First-principles data

formula  symmetry  system  method  remark  result  observed
AsMgP  C222, No. 21  2 + 2 superlattice  DFT-HSE06  -  isotropic shear modulus μ (Hill approximation) 22.45 GPa; Young's modulus (Voigt–Reuss–Hill average) 57.87 GPa; isotropic Poisson ratio (VRH) 0.289; polycrystalline longitudinal sound velocity 4.880 km/s; vt (polycrystal) 2.659 km/s; Debye temperature from elastic constants 311.9 K  -
hexagonal zinc(II) sulfide  -  -  CHGNet 0.3.0 (machine-learned potential)  -  elastic constant C44 17.75 GPa; isotropic Poisson ratio (VRH) 0.348; polycrystalline longitudinal sound velocity 4.939 km/s; vt (polycrystal) 2.385 km/s; Debye temperature from elastic constants 292.6 K  C44 = 29 GPa (single crystal, ultrasonic), Poisson's ratio = 0.31 (single crystal); ZnS (F-43m): longitudinal speed of sound = 5.398 km/s (295 K, Voigt-Reuss-Hill average of measured elastic constants); ZnS (sphalerite, F-43m): transverse speed of sound = 2.56 km/s; ZnS (zinc blende, F-43m): Debye temperature = 329 K (from elastic constants)
Sc4SbAsS2  R-3m  1 + 1 superlattice  DFT-HSE06  -  cell volume per atom 20 A^3/atom  -
Zn2C3  C2/m  -  DFT-HSE06  doubtful  cell volume per atom 12 A^3/atom  -
magnesium metasilicate post-perovskite  -  -  RPA@r²SCAN  -  ΔEf -2.9 eV atom⁻¹  MgSiO3 (enstatite, Pbca): formation enthalpy = -1549 kJ/mol (298 K)
NbPtTa  Fmmm, No. 69  -  DFT-HSE06  -  ΔEf -0.5 eV atom⁻¹  -
Bi2Eu2OYb2  I4/mmm, No. 139  1 + 1 superlattice  DFT-r2SCAN  4f moments left out  magnetization M 2.0 Bohr magnetons per atom  -
MgO6Si2Sn  -  two-dimensional structure  MS1  doubtful  CBM depth below vacuum 0.7 eV  -
MnSeTe  -  sheet, two layers, turned 180°, Se over Se  HSE03  -  magnetization M 1.0 Bohr magnetons per atom  -
CSnV2 MAX phase  -  -  PBEsol+DMFT  -  theoretical band-gap energy 0.0 eV  -
MnCu4ZnIn2  P4/mmm  -  DFT-PBEsol  -  theoretical density 8.825 g cm⁻³; nearest-neighbor distance averaged over all atoms 2.653 Å; lattice parameter along the a axis 4.104 Å; unit-cell parameter c 6.749 Å; mean In–neighbor distance (12 nearest neighbors) 2.738 Å  -
CoNiCuSn  Pm  2 + 2 superlattice  SOGGA  doubtful: it includes the strain energy of another functional's geometry  ΔEf -0.1 eV atom⁻¹  -
Ge2Po2STe  P-1, No. 2  2 + 2 superlattice  rev-vdW-DF2  -  density of states within about 0.4 eV of the Fermi energy 0.378 states/eV per atom  -
As2HgMg2  P3m1, No. 156  -  DFT-PBEsol  -  theoretical band-gap energy 0.0 eV  -
AsBiGe2Se2  Cm, No. 8  1 + 1 superlattice  DFT (LDA)  doubtful: it includes the strain energy of another functional's geometry  ΔEf 0.0 eV atom⁻¹  -
α-manganese monoselenide  Fm-3m, No. 225  -  PET-OMat-S (machine-learned potential)  not the ground state  ΔEf -0.4 eV atom⁻¹  formation enthalpy = -171.5 kJ/mol (α, 298.15 K)
Co2PtNi3  Amm2  -  SevenNet-0 (machine-learned potential)  -  cell volume per atom 12 A^3/atom  -
Al2CoCuPt  Pmn21, No. 31  2 + 2 superlattice  v2-sregTM  -  density of states within about 0.4 eV of the Fermi energy 0.527 states/eV per atom  -
As4CdHg  F222, No. 22  -  DFT-r2SCAN  -  density of states within about 0.4 eV of the Fermi energy 0.087 states/eV per atom  -
SSb2Se2  -  two-dimensional structure, two layers, parallel, Se over S  r²SCAN+D3(BJ)  -  VBM depth below vacuum 5.3 eV  -
Pt3Ru2  R-3m, No. 166  -  DFT-r2SCAN  -  theoretical density 17.86 g cm⁻³; nearest-neighbor distance averaged over all atoms 2.671 Å; lattice parameter along the a axis 2.728 Å; unit-cell parameter c 34.09 Å; mean Ru–neighbor distance (12 nearest neighbors) 2.702 Å  -
Ga2AlInPAs3  Pm  1 + 1 superlattice  r²SCANh  -  theoretical band-gap energy 1.6 eV  -
FeNbNi2  P4/mmm, No. 123  -  DFT-PBEsol  -  theoretical density 9.346 g cm⁻³; nearest-neighbor distance averaged over all atoms 2.512 Å; lattice parameter along the a axis 3.553 Å; unit-cell parameter c 3.747 Å; mean Nb–neighbor distance (12 nearest neighbors) 2.558 Å  -
Nb2SSe  Pmm2, No. 25  1 + 1 superlattice  TPSS  -  density of states within about 0.4 eV of the Fermi energy 0.613 states/eV per atom  -
TaTiW2  Pmma, No. 51  4 + 4 superlattice  DFT-PBEsol  -  ΔEf 0.0 eV atom⁻¹  -
RbCuC2  P4/mmm  -  DFT-PBEsol  doubtful: two programs disagree under PBEsol  optical reflectivity at a wavelength of 589 nm 22.10 %; real refractive index (589 nm) 2.631; extinction coefficient at 589 nm 0.571  -
Ga2Y  C2/m, No. 12  -  DFT-r2SCAN  -  density of states within about 0.4 eV of the Fermi energy 0.413 states/eV per atom  -
GeIr2Sn  P-6m2, No. 187  1 + 1 superlattice  WC  -  density of states within about 0.4 eV of the Fermi energy 0.371 states/eV per atom; maximum phonon frequency at Γ (simulation cell) 191.9 cm⁻¹  -
ZrHfCrSe  Pmma  2 + 2 superlattice  DFT-HSE06  -  density of states within about 0.4 eV of the Fermi energy 0.471 states/eV per atom; spin polarization around the Fermi energy 6.14 %; maximum local spin moment 3.818 Bohr magnetons  -
AuCdCu2Sc4  R-3m, No. 166  -  optPBE-vdW  -  ΔEf -0.4 eV atom⁻¹  -
Eu2Ir3Pt  R-3m, No. 166  -  r²SCAN+SOC  -  theoretical band-gap energy 0.0 eV  -
orthorhombic iridium monosilicide  -  -  DFT-PBEsol  -  ΔEf -0.7 eV atom⁻¹  formation enthalpy = -128 kJ/mol (298 K)